| Formula | Space group | System | Theory | Remark | Result | experiment |
|---|---|---|---|---|---|---|
| Ga$_{4}$O$_{7}$Sr | C2/c | Hg at the Ga position (HgGa) (site 1 of 2), on 1 of 8 sublattice sites | PBEsol | - | substitution energy 5.52 eV | - |
| N$_{2}$TiZr$_{2}$(001) slab | C2/m | 11.3 Å thick layer | PBEsol | - | surface energy 2.32 J/m2 | - |
| Ir$_{2}$Mg$_{3}$Si$_{2}$Zn | P3m1 | neutral Mg on the Ir site (MgIr) (site 2 of 2), 32-atom supercell, referenced to the pure elements | optB86b-vdW | doubtful: it includes the strain energy of another functional's geometry | defect formation energy 3.61 eV | - |
| La$_{4}$MnOSe$_{6}$ | P6$_{3}$mc | - | MS-PBEl | - | largest spin moment on one atom 4.346 μB | - |
| Co$_{2}$CuTi$_{3}$(10$\bar{1}$0) slab | P$\bar{3}$m1 | 3.6 Å thick layer | r²SCAN | doubtful | work function 3.54 eV | - |
| Ba$_{2}$LiO$_{6}$Ru | Fm$\bar{3}$m | Ca at the Ba position (CaBa), on 1 of 8 sublattice sites | PBEsol | doubtful | substitution energy 0.76 eV | - |
| CLa$_{5}$S$_{4}$ | - | (110) surface slab, slab thickness ca. 13 Å, Miller indices {210} referred to the underlying cubic lattice | vdW-DF2 | - | density of states within about 0.2 eV of the Fermi level 0.574 states/eV per atom | - |
| V$_{2}$W | P6$_{3}$/mmc | - | r²SCAN | - | lattice constant a 4.925 Å; lattice constant c 8.049 Å | - |
| orthorhombic B$_{2}$Ru | - | - | MS0 | doubtful: it includes the strain energy of another functional's geometry | energy of formation -0.21 eV/atom | - |
| Cd$_{2}$ORb$_{2}$SSe | P$\bar{1}$ | - | r²SCAN | - | volume 26.4 Å³/atom | - |
| GeO$_{4}$Ti(110) slab | C2/m | 3.5 Å thick layer | HISS | - | theoretical smallest direct gap 5.607 eV | - |
| Ag$_{6}$Ba$_{2}$La | - | (10$\bar{1}$0) surface slab, ~7 Å thick ({11-20} of the parent hexagonal lattice) | HSE06 | - | theoretical band gap 0.00 eV | - |
| Cd$_{4}$SeTe$_{4}$Zn(010) slab | Cm | 4.5 Å thick layer | LDA | - | ionization energy 5.64 eV | - |
| HfS$_{2}$Se$_{2}$Zr | - | Te at the S position (TeS) (next to 2 Hf and 1 Zr) in a sheet, on 1 of 12 sublattice sites | HSE06 | doubtful | ionization energy 6.33 eV | - |
| Rh$_{2}$SnY$_{3}$ | P4/mmm | - | r²SCAN | - | energy of formation -0.83 eV/atom | - |
| CCrMoSi$_{2}$Y$_{2}$(010) slab | Cm | 7.4 Å thick layer | r²SCAN | - | surface energy 2.20 J/m2 | - |
| HfTe$_{3}$ | P2$_{1}$/m | I at the Te position (ITe) (site 1 of 3), on 1 of 24 sublattice sites | vdW-DF3-opt2 | - | density of states within about 0.4 eV of the Fermi level 0.315 states/eV per atom | - |
| Ga2PAs | Pmc21 | neutral Ga vacancy (site 3 of 4), 32-atom cell, from the pure elements | r2SCAN+D4 | doubtful: it includes the strain energy of another functional's geometry | defect formation energy 3.93 eV | - |
| OSc$_{2}$Y$_{2}$ | P4/mmm | Zr at the Sc position (ZrSc) (12-fold site), on 1 of 12 sublattice sites | PBEsol | - | density of states within about 0.4 eV of the Fermi level 1.081 states/eV per atom | - |
| RbNa2TaSe4 | I-42m | - | r2SCAN+D3(BJ) | - | energy of formation -1.22 eV/atom | - |
| Ti2Rh6B | Fm-3m | (111) surface, 4.5 Å film | PET-OMat-S (machine-learned potential) | - | surface energy 2.02 J/m2 | - |
| Ge3Si | Pmc21 | (010) surface, 13.7 Å film, hydrogen-capped | HSE06 | - | theoretical smallest direct gap 1.328 eV | - |
| Sc3Zr5N8 | R-3m | - | SOGGA | - | density of states within about 0.4 eV of the Fermi level 0.272 states/eV per atom | - |
| AgAsO$_{3}$(110) slab | C2/m | 4.1 Å thick layer | PBEsol | - | surface energy 0.33 J/m2 | - |
| BaNi$_{3}$Zn$_{2}$ | P6/mmm | neutral Ba-site vacancy (VBa), 36-atom simulation cell | HISS | - | density of states within about 0.4 eV of the Fermi level 0.257 states/eV per atom | - |
| AlGaSe$_{3}$ | - | neutral Al-site vacancy (VAl) in a sheet, 60-atom simulation cell | HISS | doubtful | ionization energy 6.52 eV | - |
| Al$_{5}$PtRh$_{4}$ | P4/mmm | neutral Al-site vacancy (VAl) (site 3 of 3), 40-atom simulation cell | PBEsol | - | density of states within about 0.4 eV of the Fermi level 0.294 states/eV per atom | - |
| In$_{3}$P$_{2}$Sb | P2$_{1}$ | Ge at the Sb position (GeSb), on 1 of 4 sublattice sites | SevenNet-0 (machine-learned potential) | - | substitution energy 0.32 eV | - |
| As$_{2}$CaPd | Cmcm | - | PET-OMat-S (machine-learned potential) | without LO-TO splitting | top optical phonon 253 cm-1 | - |
| Mo$_{2}$N$_{6}$TiZr$_{3}$ | P$\bar{1}$ | neutral N-site vacancy (VN) (next to 1 Mo, 2 Ti and 3 Zr), 36-atom supercell, referenced to the pure elements | PET-OMAD-S (machine-learned potential) | - | defect formation energy 3.43 eV | - |
| AgInS2 | Pna21 | - | r²SCAN | - | volume 24.6 Å³/atom | volume = 24.22 Å³/atom (diffraction) |
| Al$_{3}$Co$_{2}$Zn(101) slab | P4/mmm | 10.9 Å thick layer | HSE06 | doubtful | work function 4.11 eV | - |